Calculated properties

MnB2GeO6 (space group R-3), ferromagnetically ordered
functional: mTASK
remark: doubtful
harmonic mean of the directional hole effective masses: 3.128 m₀

ordered GaP0.2As0.8 (space group R-3m), with the lattice vectors of In5PAs4
functional: r2SCAN
average distance from each atom to its closest neighbor: 2.592 Å
⟨dNN⟩ (Ga site, 6-fold coordination): 2.858 Å

La2Ir3AlSi4 (space group P-4m2), at 1.5 GPa
functional: r2SCAN
cell length a: 4.184 Å
c-axis lattice parameter: 10.18 Å
ρ: 9.257 g/cm^3
average distance from each atom to its closest neighbor: 2.599 Å
⟨dNN⟩ (Al site, 4-fold coordination): 2.538 Å

C12H14Cl2N2O8 (space group P-1), at 1.5 GPa
functional: r²SCAN+rVV10
theoretical Eg^dir: 3.663 eV

HfTaAl (space group P63/mmc)
functional: LDA
N(E) within ~0.2 eV of EF: 0.376 states/eV per atom

Zr2Ti4GeAs2 (space group Amm2)
functional: r2SCAN
d_max from Ti to its first coordination shell: 3.169 Å

TiFeSi2 (space group Fm-3m), on the lattice of MnFeSi2
functional: HSE06
theoretical band gap: 0.00 eV

ZrGaCd2 (space group I4/mmm)
functional: PET-OMAD-S (machine-learned potential)
mean atomic volume: 19.6 Å3/atom

In3Ga4P6As (space group R3m)
functional: r2SCAN
harmonic mean of the directional hole effective masses: 0.209 m₀

LaMnNP (space group P4/nmm), ε_biax = +3% in the (001) plane
functional: r2SCAN
net spin moment: 0.46 Bohr magnetons per atom

TaCo4Al5 (space group P4/mmm), ε_biax = -0.5% in the (001) plane
functional: HISS
theoretical band gap: 0.00 eV

Ag9Cu (space group P4/m)
functional: HSE06
theoretical band gap: 0.00 eV

LiAgSc2Se4 (space group I-4)
functional: r2SCAN
G_VRH: 9.32 GPa
VRH-averaged elastic modulus E: 25.93 GPa
C11: 46.39 GPa
C12: 34.22 GPa
C13: 36.84 GPa

Cs2HfBr5I (space group I4mm), ε_biax = -1% in the (110) plane
functional: sX-LDA
theoretical band gap: 3.24 eV

ZrCu3S4 (space group P-43m)
functional: PET-OMat-S (machine-learned potential)
remark: without LO-TO splitting
top zone-centre optical mode: 405 cm^-1

rocksalt plutonium monoantimonide
functional: LDA
N(E) within ~0.2 eV of EF: 4.555 states/eV per atom
average Fermi velocity: 0.618 10⁵ m/s
spin polarization near the Fermi level: 97.54 %
largest local spin magnetic moment μ_spin: 4.780 Bohr magnetons
measured: ordered moment = 0.75 μB (single crystal, for Pu, neutron diffraction)

laitakarite (Bi4Se3)
functional: PET-OMat-S+D3(BJ) (machine-learned potential)
mean atomic volume: 29.9 Å3/atom
measured: volume = 30.08 Å³/atom (diffraction)

NiGeO2 (space group P1)
functional: PBEsol
mean atomic volume: 11.3 Å3/atom

Mn2MoN (space group R-3m)
functional: PBEsol
remark: not the ground state
N(E) within ~0.2 eV of EF: 0.933 states/eV per atom
average Fermi velocity: 3.059 10⁵ m/s
spin polarization near the Fermi level: -1.27 %
largest local spin magnetic moment μ_spin: 1.437 Bohr magnetons
energy relative to the P-6m2 phase: 89.51 meV atom⁻¹

Be2Ge2P3Sb (space group C2)
functional: PBEsol
remark: doubtful: the gap is so narrow that the bands may be inverted
me*: 0.31 m₀

Ti3Al3CN5 (space group P3m1)
functional: MACE-MPA-0 (machine-learned potential)
remark: without LO-TO splitting
top zone-centre optical mode: 749 cm^-1

La3MnFeSb3O14 (space group R-3m)
functional: PBEsol
mean atomic volume: 13.2 Å3/atom

Pt3Al (space group Pm-3m), ε_biax = +0.8% in the (110) plane
functional: MN12-SX
theoretical band gap: 0.00 eV

BeHgCdS3 (space group Imm2), with the lattice vectors of BeHgZnS3
functional: rSCAN
theoretical band gap: 1.55 eV